Calculated properties

- YInAlN₃ (No. 156): PET-OMAD-S (machine-learned potential) mean atomic volume 11.7 Å^3/atom
- SnGe2Te3 (P1): PET-OMat-S (machine-learned potential) mean atomic volume 30.2 Å^3/atom
- Hf₄NbTa₅Si₆ (No. 143): PET-OMAD-S (machine-learned potential) mean atomic volume 16.6 Å^3/atom
- InGaPSb (No. 156): PET-OMat-S (machine-learned potential) mean atomic volume 28.4 Å^3/atom
- Ca₂TiSiO₆ (No. 123), P4/mmm ordered phase, 67% dissimilar pairs: PET-OMAD-S (machine-learned potential) mean atomic volume 10.2 Å^3/atom [experimental value: Ca2TiSiO6 (Fm-3m): volume 10.17 Å³/atom (diffraction)]
- LuPtSn (No. 189), biaxially strained by +1% in the (0001) plane: DFT-PBE mean atomic volume 21.4 Å^3/atom
- GeSn2 (P-3m1), at 4.5 GPa: PET-OMAD-S (machine-learned potential) mean atomic volume 28.2 Å^3/atom
- TiV4Si3 (I4/mcm), -2.4% biaxial strain in the (001) plane: DFT-r2SCAN mean atomic volume 12.9 Å^3/atom
- L10 PdMn: SevenNet-0 (machine-learned potential) (remark: not the ground state) mean atomic volume 15.3 Å^3/atom [experimental value: volume 14.84 Å³/atom (diffraction)]
- V2O5 (I4/mmm): SevenNet-l3i5 (machine-learned potential) mean atomic volume 16.2 Å^3/atom [experimental value: V2O5 (Pmmn): volume 12.80 Å³/atom (292 K, diffraction)]
- ZrO₂ (No. 12): SevenNet-l3i5 (machine-learned potential) mean atomic volume 15.4 Å^3/atom [experimental value: ZrO2 (P21/c): volume 11.72 Å³/atom (diffraction)]
- WMoGeSi₃ (No. 99): DFT (LDA) mean atomic volume 13.6 Å^3/atom
- Sb₄Bi₃Br₃ (No. 12), at a pressure of 2 GPa: DFT-PBE mean atomic volume 31.6 Å^3/atom
- Hf2CS MAX phase (P63/mmc): MACE-MPA-0 (machine-learned potential) mean atomic volume 14.9 Å^3/atom
- ScGaB2N4 (P-42m): DFT-PBEsol mean atomic volume 8.9 Å^3/atom
- Al4Nb3C6 (R-3m): PET-OMat-S (machine-learned potential) mean atomic volume 11.5 Å^3/atom
- PbGeSi₄N₈ (No. 216): DFT-PBEsol mean atomic volume 9.6 Å^3/atom
- VWC₂ (No. 25), biaxially strained by -1.5% in the (001) plane: optB88-vdW mean atomic volume 9.8 Å^3/atom
- Ga₃P₂Sb (No. 156): PBE+D3(BJ) mean atomic volume 23.2 Å^3/atom
- Ag₂TaNbO₆ (No. 5): DFT-PBE mean atomic volume 16.6 Å^3/atom
- ThV2H2 (P6/mmm): r2SCAN+rVV10 mean atomic volume 12.6 Å^3/atom
- In₃Na₅O₄ (No. 8): DFT-PBEsol mean atomic volume 20.7 Å^3/atom
- ScB2P3 (Cmcm): rev-vdW-DF2 mean atomic volume 14.1 Å^3/atom
- AgCu₂Al (No. 216), at a pressure of 6 GPa: DFT-PBE mean atomic volume 13.5 Å^3/atom